{"compound": "wurtzite BeO", "method": "Tersoff (force field)", "V/N [A^3/atom]": 7.4, "experiment": "volume = 6.90 Å³/atom (diffraction)"}
{"compound": "trigonal WPbS2Se2", "space_group": "P-3m1", "method": "DFT (LDA)", "V/N [A^3/atom]": 20.7}